Compound  Symmetry  Case  Functional  Remark  Highest spin moment of any atom [Bohr magnetons]  experiment
cubic Cl8K6Mn  Fm-3m  -  DFT-HSE06  -  4.511  -
rhombohedral AgCrS2  R3m  -  DFT-PBEsol  -  2.831  ordered moment 2.66 μB (for Cr, at 1.5 K, by neutron diffraction, on a powder)
trigonal FeMo2O8Rb(10-10)  P-3m1  9.7-Å-thick slab  DFT (LDA)  -  1.216  -
cubic CaF3Rb  -  neutral Rb vacancy (V_Rb), supercell of 40 atoms  r²SCAN+D3(BJ)-ATM  doubtful: the cell's symmetry or starting geometry may have kept it from a lower structure  0.054  -
tetragonal Cu2NNi2  P4/mmm  -  DFT-r2SCAN  -  0.525  -
rhombohedral CdMnSeTe(11-20)  R3m  8.7-Å-thick slab  DFT-PBE  not the ground state  4.813  -
orthorhombic BrCrS  Pmmn  -  DFT-HSE06  -  3.102  ordered moment 3.09 μB (orthorhombic FeOCl-type, for Cr, 1.8 K, neutron powder diffraction)
cubic CoMoSi  F-43m  -  DFT-PBE  -  0.352  -
trigonal Cl3Cr  P3212  free-standing 2D crystal, thickness 1 layer  rev-vdW-DF2  -  2.843  -
rhombohedral H8HfV2Zr  R-3m  -  DFT-PBE  doubtful  1.187  -
L12 MnPt3(1 1 1)  Pm-3m  4.5-Å-thick slab  WC  -  4.042  -
tetragonal BrClTi(1 0 0)  P4/nmm  6.9-Å-thick slab  DFT-HSE06  -  1.595  -
LiMnO2  P2/c  -  mBJ  -  3.563  LiMnO2 (Pmmn): ordered moment 3.69 μB (for Mn, at 11 K, by neutron diffraction, on a powder)
AuH4CoO4  P-1  -  rVV10  -  1.415  -
orthorhombic BrCrO  Pmmn  free-standing 2D crystal, thickness 1 layer  rev-vdW-DF2  -  2.838  -
cubic perovskite KMgF3  Pm-3m  Bi substituting for Mg, 1 in 7  DFT-PBE  doubtful  0.162  -